DFT results

K2NpP2O8 [P-3, trigonal]
functional: r2SCAN+U
calculated min. direct gap: 2.70 eV
calculated E_gap with SO coupling: 2.58 eV

thallous arsenate [P63, hexagonal]
functional: GW (G0W0@r2SCAN)
calculated min. direct gap: 4.43 eV
quasiparticle weight at the valence band maximum: 0.78
renormalisation factor Z at the conduction-band minimum: 0.83
calculated E_gap with SO coupling: 4.13 eV
calculated SOC-corrected minimum direct gap: 4.35 eV

manganese protactinium chloride (MnPa6Cl15) [Fmm2, orthorhombic]
functional: r2SCAN+U+rVV10
calculated min. direct gap: 0.27 eV
calculated E_gap with SO coupling: 0.23 eV

RbTiSe2S [P-1]
functional: HSE06 hybrid DFT
calculated min. direct gap: 1.39 eV
calculated E_gap with SO coupling: 1.34 eV

MnAlCm3S7 [P63, hexagonal]
functional: HSE06 hybrid DFT
calculated min. direct gap: 2.94 eV
calculated E_gap with SO coupling: 2.86 eV

silver vanadium fluoride (Ag3VF8) [C222, orthorhombic]
functional: HSE06 hybrid DFT
calculated min. direct gap: 0.37 eV

CeHoH2I4 [P-6m2]
functional: HSE06 hybrid DFT
remark: 4f levels left out
calculated min. direct gap: 3.38 eV

thallium mercury iridium chloride (TlHgIrCl6) [P312, trigonal]
functional: HSE06 hybrid DFT
calculated min. direct gap: 3.17 eV
calculated E_gap with SO coupling: 2.49 eV
calculated SOC-corrected minimum direct gap: 2.74 eV

magnesium chromium vanadium oxide (Mg2CrV3O8) [R-3, rhombohedral]
functional: HSE06 hybrid DFT
calculated min. direct gap: 2.95 eV

TcTl2Br2Cl4 [I4/mmm, tetragonal]
functional: HSE06 hybrid DFT
calculated min. direct gap: 2.91 eV

Sc2GeTe4 [C2/m, monoclinic]
functional: GW (G0W0@r2SCAN)
calculated min. direct gap: 1.40 eV
quasiparticle weight at the valence band maximum: 0.76
renormalisation factor Z at the conduction-band minimum: 0.73
calculated E_gap with SO coupling: 0.86 eV
calculated SOC-corrected minimum direct gap: 1.27 eV

C18H18Cl2N2 [P21/c, monoclinic]
functional: HSE06 hybrid DFT
calculated min. direct gap: 3.54 eV
calculated E_gap with SO coupling: 3.46 eV

C8H8Cd2N16 [P21/c]
functional: r2SCAN+rVV10
calculated min. direct gap: 1.86 eV

Al5C3N [P63/mmc, hexagonal]
functional: GW (G0W0@r2SCAN)
calculated min. direct gap: 3.40 eV
quasiparticle weight at the valence band maximum: 0.78
renormalisation factor Z at the conduction-band minimum: 0.81

Ca8AuBi5 [I-4]
functional: r2SCAN+rVV10
calculated min. direct gap: 0.96 eV
calculated E_gap with SO coupling: 0.24 eV

palmierite-type barium orthovanadate
functional: GW (G0W0@r2SCAN)
calculated min. direct gap: 6.34 eV
quasiparticle weight at the valence band maximum: 0.75
renormalisation factor Z at the conduction-band minimum: 0.76
calculated E_gap with SO coupling: 6.14 eV
calculated SOC-corrected minimum direct gap: 6.34 eV
measured: optical gap 4.0 eV (rhombohedral, fundamental absorption boundary, optical absorption), band gap 3.57 eV (powder, UV-vis diffuse reflectance)

Cs2MnBr4 [Pnma]
functional: HSE06 hybrid DFT
calculated min. direct gap: 4.77 eV

Be4Te3Se [P-4m2, tetragonal]
functional: GW (G0W0@r2SCAN)
calculated min. direct gap: 3.24 eV
quasiparticle weight at the valence band maximum: 0.80
renormalisation factor Z at the conduction-band minimum: 0.82
calculated E_gap with SO coupling: 2.97 eV
calculated SOC-corrected minimum direct gap: 2.97 eV

SnK2I2Cl2 [C2/m, monoclinic]
functional: r2SCAN+rVV10
calculated min. direct gap: 2.67 eV
calculated E_gap with SO coupling: 2.43 eV

ZnRu2O6 [P321]
functional: HSE06 hybrid DFT
calculated min. direct gap: 1.01 eV

Ti(CO3)2 [P21/c]
functional: HSE06 hybrid DFT
calculated min. direct gap: 3.60 eV
calculated E_gap with SO coupling: 3.53 eV

CrS6F2 [C2/m, monoclinic]
functional: HSE06 hybrid DFT
calculated min. direct gap: 2.16 eV

NaLiBa2H6 [Fm-3m]
functional: HSE06 hybrid DFT
calculated min. direct gap: 3.15 eV
calculated E_gap with SO coupling: 3.15 eV

DyNdLi2O2Se2 [P4mm, tetragonal]
functional: HSE06 hybrid DFT
remark: 4f levels left out
calculated min. direct gap: 3.51 eV

SnCrAgSe2S2 [Imm2, orthorhombic]
functional: HSE06 hybrid DFT
calculated min. direct gap: 0.83 eV
calculated E_gap with SO coupling: 0.80 eV

lithium dysprosium yttrium sulfide (Li3DyY2S6) [C2/m, monoclinic]
functional: HSE06 hybrid DFT
remark: 4f levels left out
calculated min. direct gap: 3.40 eV

Ag2KPSe3S [Cm, monoclinic]
functional: HSE06 hybrid DFT
calculated min. direct gap: 1.87 eV
calculated E_gap with SO coupling: 1.48 eV

sodium cobalt copper hydride (Na2CoCuH6) [P-3m1, trigonal]
functional: HSE06 hybrid DFT
calculated min. direct gap: 2.18 eV
calculated E_gap with SO coupling: 1.91 eV

niobium vanadium oxide (NbVO4) [P2/c, monoclinic]
functional: HSE06 hybrid DFT
calculated min. direct gap: 2.90 eV

In2(SO4)3·5H2O [P-1, triclinic]
functional: HSE06 hybrid DFT
calculated min. direct gap: 6.33 eV
calculated E_gap with SO coupling: 6.33 eV

CsAu(IO3)4 [C2]
functional: HSE06 hybrid DFT
calculated min. direct gap: 3.72 eV
calculated E_gap with SO coupling: 3.74 eV
calculated SOC-corrected minimum direct gap: 3.76 eV
measured: band gap 2.6 eV

FeSrO2Cl [C2/m, monoclinic]
functional: r2SCAN+U
calculated min. direct gap: 2.66 eV